Calculations on Ba3YMg4 (No. 123) with r²SCAN yield a calculated band gap of 0.00 eV.
Calculations on CuZn2GaTe4 (No. 121) with r²SCAN yield a shear modulus of 27 GPa and a Young's modulus of 68 GPa.
With r²SCAN+rVV10, we obtain for ytterbium tetraboride (No. 127) a volume of 10.0 Å³ per atom.
Calculations on monoclinic wolframite scandium niobate with G0W0 with the Bethe-Salpeter equation (from r²SCAN) yield a calculated optical gap by G0W0 and the Bethe-Salpeter equation of 4.79 eV, an energy of the lowest direct exciton by G0W0 and the Bethe-Salpeter equation of 4.81 eV and a calculated binding energy of the exciton that the optical gap counts of 0.78 eV. In experiments on it, the band gap is 4.8 eV (monoclinic wolframite-type, powder, UV-vis diffuse reflectance).
Calculations on AgIn2AsSe2 (No. 119) with r²SCAN yield a bulk modulus of 52 GPa.
With r²SCAN, we obtain for Cu5S4 (P3m1) a density of 5.02 g/cm³, an energy above competing phases of 48 meV/atom, a cohesive energy of 3.71 eV/atom and a states at Fermi level of 0.24 per eV per atom.
Calculations on a neutral O vacancy in cubic perovskite BaNbO3 (Pm-3m) (O-rich) with r²SCAN yield a defect formation energy of 6.78 eV.
With r²SCAN, we obtain for the (110) Sc2NiIr5B2 surface (No. 127) (treated as non-magnetic) a surface energy of 2.41 J/m².